DFT results

Calculations on LiAlF4 (R-3m) with LDA yield a calculated bandgap energy of 6.13 eV.
With PBEsol, we obtain for monoclinic ordered Ge<sub>0.5</sub>Si<sub>0.5</sub>O<sub>2</sub> (C2, No. 5) (-0.75% uniaxial deformation along [100]) a calculated bandgap energy of 4.26 eV.
Calculations on Hf3AlC2 (P63/mmc) (on the lattice of Ti3AlC2) with r2SCAN+SOC yield a calculated bandgap energy of 0.00 eV.
With HSEsol, we obtain for monoclinic iron arsenic sulfide (FeAsS) (P2<sub>1</sub>/c, No. 14) (biaxial ε<sub>∥</sub> = -4.5%, (100) plane) (remark: doubtful) a calculated bandgap energy of 1.34 eV. When unstrained FeAsS (P21/c) is measured, the band gap is 0.78 eV.
With PW91, we obtain for orthorhombic ordered InCl<sub>0.5</sub>I<sub>0.5</sub> (Amm2, No. 38) a calculated bandgap energy of 1.04 eV.
With PBEsol, we obtain for monoclinic CoGe<sub>2</sub>NiSi<sub>4</sub> (Pm, No. 6) a calculated bandgap energy of 0.00 eV.
Calculations on hexagonal boron phosphide (BP) (P-6m2, No. 187) with HSE06 yield a calculated bandgap energy of 1.12 eV. Experiment gives BP (F-43m) a band gap of 2.0 eV (298 K).
Calculations on Sn3ZrPtS7 (I4mm) with r2SCAN yield a calculated bandgap energy of 0.00 eV.
Calculations on tetragonal niobium nitride (NbN) (I4<sub>1</sub>md, No. 109) with PBE0@PBE yield a calculated bandgap energy of 1.47 eV. In the lab, NbN (Fm-3m) shows a band gap of 0 eV (a metal, no gap).
Calculations on monoclinic ordered W<sub>0.5</sub>Mo<sub>0.5</sub>S<sub>1.75</sub>Se<sub>0.25</sub> (Pm, No. 6) (biaxial ε<sub>∥</sub> = -0.5%, (001) plane) with rev-vdW-DF2 (remark: doubtful: the k-points may have missed a band edge, or a crossing of bands) yield a calculated bandgap energy of 0.80 eV.
With PBE, we obtain for rhombohedral Ga<sub>5</sub>Co<sub>2</sub>Ru<sub>3</sub> (R-3m, No. 166) (biaxial ε<sub>∥</sub> = +3%, (0001) plane) a calculated bandgap energy of 0.00 eV.
With r2SCAN, we obtain for tetragonal SnTiCa<sub>2</sub>O<sub>6</sub> (P4/mmm, No. 123) a calculated bandgap energy of 2.29 eV.
With PBE, we obtain for trigonal ordered ZnS<sub>0.75</sub>Se<sub>0.25</sub> (P3m1, No. 156) (+2% uniaxial deformation along [11-20]) a calculated bandgap energy of 1.59 eV.
With PBEsol, we obtain for pyrite iridium ditelluride (+3% uniaxial deformation along [111]) a calculated bandgap energy of 0.00 eV. Measurements on unstrained IrTe2 (C2/m) find a band gap of 0 eV (a metal, no gap).
With r2SCAN+rVV10, we obtain for Hf2ZrNbO8 (P-4m2) a calculated bandgap energy of 0.00 eV.
With mBJ, we obtain for InScAl2N4 (Pm) a calculated bandgap energy of 3.12 eV.
Calculations on orthorhombic ordered Zr<sub>0.5</sub>Ti<sub>0.5</sub>Si<sub>0.5</sub>Ge<sub>0.5</sub> (Pmm2, No. 25) with RPBE yield a calculated bandgap energy of 0.00 eV.
With GFN1-xTB (tight binding), we obtain for HfSi2N4 (R3m) (-3% biaxial strain in the (11-20) plane) a calculated bandgap energy of 1.32 eV.
With PBE, we obtain for HfSi (Cmcm) a calculated bandgap energy of 0.00 eV.
With RPBE+D3, we obtain for trigonal ordered ZnS<sub>0.5</sub>Te<sub>0.5</sub> (P3m1, No. 156) a calculated bandgap energy of 0.51 eV. In the lab, ZnS0.5Te0.5 (alloy) shows a band gap of 2.36 eV.
Calculations on Ti3MoS8 (P-6m2) (+2.4% uniaxial strain along [11-20], other dimensions held) with PBE yield a calculated bandgap energy of 0.00 eV.
With B3PW91, we obtain for cubic thallium chloride (TlCl) (Pm-3m, No. 221) a calculated bandgap energy of 3.29 eV. In experiments on TlCl (Pm-3m), the band gap is 3.2 eV (cubic).
Calculations on tetragonal Hf<sub>3</sub>GeO<sub>8</sub> (P4/mmm, No. 123) with HSE06@PBE (remark: doubtful: the step to a band edge, which was taken from another method's bands, may not hold here) yield a calculated bandgap energy of 1.21 eV.
With HSE06+D3(BJ)-ATM, we obtain for Bi4PO4I (C2/m) a calculated bandgap energy of 1.03 eV.
With PBE, we obtain for monoclinic CuAgLiTe<sub>2</sub> (C2/m, No. 12) a calculated bandgap energy of 0.00 eV.
Calculations on rhombohedral GaBP<sub>2</sub> (R3m, No. 160) (biaxial ε<sub>∥</sub> = -1.5%, (0001) plane) with HSEsol yield a calculated bandgap energy of 0.85 eV.
With PBE, we obtain for τ-Co<sub>21</sub>Ti<sub>2</sub>B<sub>6</sub> a calculated bandgap energy of 0.00 eV.
With WC, we obtain for rhombohedral HfBaO<sub>2</sub>F<sub>2</sub> (R3m, No. 160) (at 1.5 GPa) a calculated bandgap energy of 4.64 eV.
With HSE06, we obtain for orthorhombic Sn<sub>2</sub>MgO<sub>5</sub> (Cmcm, No. 63) (at 5 GPa) a calculated bandgap energy of 3.71 eV.
Calculations on trigonal Zn<sub>2</sub>CaP<sub>2</sub> (P-3m1, No. 164) with B3LYP yield a calculated bandgap energy of 2.03 eV.
Calculations on tetragonal Pt<sub>3</sub>Zn (P4/mmm, No. 123) (in the FePt<sub>3</sub> lattice) with PBE yield a calculated bandgap energy of 0.00 eV.
Calculations on hexagonal Co<sub>6</sub>MoAl (P-6m2, No. 187) with revPBE yield a calculated bandgap energy of 0.00 eV.